First-principles data

Q: What does r2SCAN meta-GGA give for the (120) surface of Ir2SnSb (Pmc2_1, no. 26)?
A: The surface energy is 1.5 J/m^2.

Task: estimate the DFT (PBEsol) result for Mo2Si (P6222).
Answer: formation energy from the elements -0.4 eV atom⁻¹

Task: estimate the r²SCAN+rVV10 result for K2LiTaSe2S2 (Fmm2, no. 42).
Answer: average volume per atom 26 Å³ per atom

Task: estimate the r2SCAN meta-GGA result for Zn2Ga4O7F (R3m, no. 160).
Answer: spectral width of the transparent region above the lowest plasmon frequency 4.07 eV, spectral width of the hyperbolic region 0.00 eV, C*ab 34, CIE L* 12, a* (CIE 1976 L*a*b*) 32 and yellowness (b*) -13

Task: estimate the r²SCAN+U result for V2Mo2O11 (R-3m, no. 166) (remark: without LO-TO splitting).
Answer: highest optical phonon frequency at Γ 1047 cm^-1

Task: estimate the r2SCAN meta-GGA result for CrMnSi4 (Cmmm).
Answer: average volume per atom 12 Å³ per atom

Task: estimate the G0W0@r²SCAN result for BaTeF6 (P212121) (gap: G0W0).
Answer: theoretical G0W0 direct quasiparticle gap 7.95 eV

Task: estimate the r2SCAN meta-GGA result for the (11-20) surface of ZnGa2ON2 (P3m1, no. 156).
Answer: valence band maximum below the vacuum level 5.1 eV

Q: What does at 0 K, r²SCAN give for Cu2ZnTiS4 (I-4, no. 82)?
A: The largest linear electro-optic coefficient at constant strain is 6.79 pm/V, the n³r^S in the optimum orientation is 225.3 pm/V and the maximum clamped EO figure of merit n³r/εr (εr in the field direction) is 16.63 pm/V.

Q: What does r²SCAN, of the electrons alone, at long wavelengths give for Ba2WO5 (Cmc2_1, no. 36)?
A: The optical birefringence is 0.095 and the refractive index is 1.900.

Task: estimate the r2SCAN meta-GGA result for ZrMoN2 (Pnma, no. 62).
Answer: formation energy from the elements -1.3 eV atom⁻¹

Q: What does r²SCAN's bands fitted to HSE06's (with spin-orbit coupling) give for ordered Hg0.25Cd0.75Sb0.75As0.5P0.75 (P1, no. 1)?
A: The energy gap Eg of the band structure used, at the HSE06+SOC level is 0.55 eV.

Q: What does r2SCAN meta-GGA give for Sc4CON2 (P4/mmm, no. 123)?
A: The mass per unit volume is 4.20 g/cc, the decomposition energy (negative if stable) is 69 meV/atom, the atomisation energy per atom is 6.60 eV atom⁻¹ and the electronic DOS g(EF) is 0.13 per eV per atom.

Task: estimate the r²SCAN+rVV10 result for lithium niobite (LiNbO2) (P6_3/mmc, no. 194).
Answer: average volume per atom 9 Å³ per atom
As measured, it has a volume of 9.66 Å³/atom (diffraction).

Q: What does r²SCAN+rVV10 give for Hg2PoTe (I-42d, no. 122)?
A: The formation energy from the elements is -0.1 eV atom⁻¹.

Q: What does time-dependent r²SCAN give for zincblende cobalt mononitride?
A: The main peak position of the TDDFT energy-loss function is 24.1 eV.